Formula, Symmetry, System, Functional, Remark, Result, measured
NiCoFe, P3m1, -, PET-OMat-S (machine-learned potential), -, volume 11 Å³/atom, -
MoSTe, R3m, "nanosheet, number of layers: 1", HSE06, -, computed band gap 1.7 eV, -
TiSiC₂, P3m1, "(112̄0)-oriented surface, 6.5 Å thick film", PBE, -, ionization potential 4.2 eV, -
Al₂In₂As₃Sb, R3m, "neutral antimony-site vacancy (VSb), 32-atom supercell, referenced to the pure elements", PBEsol, -, formation energy 1.5 eV, -
InGaAlN3, P21, "(001) surface, 9.8 Å film", PBE0@PBE, -, computed band gap 3.5 eV, -
AlIn₄P₃As₂, R3m, -, r2SCAN+rVV10, -, electron effective mass 0.07 m_e, -
hexagonal close-packed potassium, -, "(0001)-oriented surface, 11.7 Å thick film", PBE, -, computed band gap 0.0 eV, "bulk K (bcc, Im-3m): band gap = 0 eV (a metal, no gap)"
CuPt-ordered InGaAs2, R3m, "(11-20) surface, 4.2 Å film", PBE, -, electron affinity 3.4 eV, -
sodium cobalt oxide, Pmmn, "(010)-oriented surface, 6.5 Å thick film", PBEsol, -, work function 3.8 eV, -
WZrSi, Ima2, "(010)-oriented surface, 6.2 Å thick film", PBEsol, -, surface energy 3.0 J/m2, -
Ga₃InAs₄, Amm2, "neutral arsenic-site vacancy (VAs) (next to 3 Ga and 1 In), cell size N_atoms = 32", PBEsol, -, mean outward shift of the defect site's first shell of neighbours -0.203 Å; largest shift of a host atom 1.012 Å, -
wurtzite GaN, P63mc, "(10-10) surface, 11.0 Å film", vdW-DF-cx, -, electron affinity 4.0 eV, "electron affinity = 4.06 eV ((10-10) face, scanning tunnelling spectroscopy in vacuum)"
Al₂InP₂As, P3m1, "(112̄0)-oriented surface, 6.0 Å thick film", RPBE, -, electron affinity 4.8 eV, -
Cd₂BeMg₂Te₅, Cm, "sulfur incorporated on the tellurium sublattice (STe) (site 3 of 5), 1 of 15 replaced", PBE, -, substitution energy -0.8 eV, -
MoSi2-type AlCr₂, -, "(110)-oriented surface, 6.2 Å thick film", PBEsol, doubtful, surface energy 2.6 J/m2, -
WNbSe₄, Cm, "nanosheet, number of layers: 1", r²SCAN, -, density of states within about 0.2 eV of the Fermi level 0.522 states/eV per atom, -
wurtzite GaP, P63mc, "(11-20) surface, 3.8 Å film", HSE06@PBE, -, computed band gap 2.7 eV, "GaP (P63mc): band gap = 2.19 eV (nanostructure, film, 10 K, photoluminescence excitation)"
Hf4ZrN5, Immm, "(010) surface, 4.5 Å film", MACE-MPA-0 (machine-learned potential), -, surface energy 1.3 J/m2, -
tetrataenite (FeNi), -, "(101)-oriented surface, 8.2 Å thick film", SevenNet-0 (machine-learned potential), -, surface energy 1.7 J/m2, -
Sc₂SeTe₂, R3m, "nanosheet, number of layers: 1", LDA, doubtful, ionization potential 5.5 eV, -
RuFe₂Mn₃As₃, Amm2, -, SevenNet-l3i5 (machine-learned potential), doubtful: the cell and its end members may not have kept one structure, energy of mixing from MnFeAs and MnRuAs in the P-62m structure -5.120 meV/atom, -
scheelite lanthanum niobate, -, -, PBEsol, -, volume 14 Å³/atom, LaNbO4 (C2/c): volume = 13.95 Å³/atom (diffraction)
indium monosulfide, P6̄m2, "nanosheet, 4-layer-thick film", r2SCAN+D3(BJ), -, electron affinity 4.6 eV, -
Sn₂TiS₄Se₂, Cm, "nanosheet, 2-layer-thick film", r2SCAN+rVV10, doubtful, electron affinity 6.0 eV, -